DFT results

MgPbSnTe3 (P3m1), +3% uniaxial strain along [0001] by r²SCAN -> strain energy 4.336 meV atom⁻¹, σ_uniaxial (tensile > 0) 1.505 GPa
rhombohedral Mg₂Cd₅Se₂Te₅ (R3m) by HSE06 -> theoretical energy band gap 1.3 eV
trigonal In₃Ga₄BP₈ (P3m1) by PET-OMAD-S (machine-learned potential) -> bulk modulus B 76 GPa
orthorhombic ordered InAs₀.₃₇₅Sb₀.₆₂₅ (C222) by HSE06 -> theoretical energy band gap 0.0 eV
trigonal Pd₂AuTe₆ (P3̄1m) by PET-OMAD-S (machine-learned potential) -> formation energy per atom -0.3 eV atom⁻¹
tetragonal TaZnGa₂ (P4/mmm), in the unit cell of TaZnAl₂ by HSE06 -> theoretical energy band gap 0.0 eV
trigonal Ga₂Al₂As₃Sb (P3m1) by rSCAN -> volume 24 Å3/atom
orthorhombic ordered Na₀.₇₅Li₀.₂₅O (Amm2) by PBEsol -> electron effective mass 1.14 m₀
monoclinic K₂N₂F (C2/m) by r²SCAN -> formation energy per atom -1.3 eV atom⁻¹
orthorhombic carbon dioxide (CO₂) (Pbcn), 1 GPa by HSE06+D3 -> a-axis lattice constant 4.688 Å, b-axis lattice constant 6.194 Å, c 5.762 Å, volumetric mass density 1.747 g/cm³, mean nearest-neighbor separation 1.161 Å, shortest O nearest-neighbour distance 1.161 Å [expt.: CO2 (cubic, Pa-3) at ambient pressure: density = 1.56 g/cm³ (194 K)]
Ru3Pt2NiAl2 (P4/mmm), +1.8% shear strain between [001] and [110] by LAK -> density of states N(E) averaged over approximately E_F ± 0.2 eV 0.929 states/eV per atom
tetragonal ordered CdS₀.₄Se₀.₆ (I4/mmm) by PBEsol -> density of states N(E) averaged over approximately E_F ± 0.2 eV 0.212 states/eV per atom
Cu2GeSeTe2 (Cmc21) by r²SCAN -> volume 25 Å3/atom
trigonal Mg₂Pb₂SSe₃ (P3m1) by MS1 -> volume 31 Å3/atom
hexagonal Ti₅Al₃C (P6₃/mcm) by PBEsol -> formation energy per atom -0.5 eV atom⁻¹
rhombohedral Cs₃RhCl₆ (R3̄) by PBEsol -> volume 33 Å3/atom
hexagonal BaPt₃Cu₂ (P6/mmm), [0001] axis strained uniaxially by +2.4% by PBEsol -> theoretical energy band gap 0.0 eV
triclinic C₆H₁₀Br₂HgN₂S₄ (P1̄), 3 GPa by r²SCAN+D3(BJ) -> volume 12 Å3/atom [expt.: C6H10Br2HgN2S4 (P-1) at ambient pressure: volume = 14.02 Å³/atom (293 K, diffraction)]
C10H4F2O2S (Pnma) by rVV10 -> formation energy per atom -0.3 eV atom⁻¹
rhombohedral MoPd (R3̄m) by PET-OMAD-S (machine-learned potential) -> energy relative to the Pmma phase 120.5 meV atom⁻¹
rhombohedral Al₆MoO₁₂ (R3̄) by HSE06 -> formation energy per atom -2.8 eV atom⁻¹
tetragonal ordered Sn₀.₅Ge₀.₀₆₂₅Si₀.₄₃₇₅ (P4̄) by PBEsol (remark: doubtful: the gap is so narrow that the bands may be crossed or inverted) -> theoretical minimum direct band gap 0.103 eV
orthorhombic MgHg₂Be₂Te₅ (Imm2) by r²SCAN -> formation energy per atom -0.4 eV atom⁻¹
trigonal Y₃Zn₂Ga (P3̄m1) by r²SCAN -> density of states N(E) averaged over approximately E_F ± 0.2 eV 0.731 states/eV per atom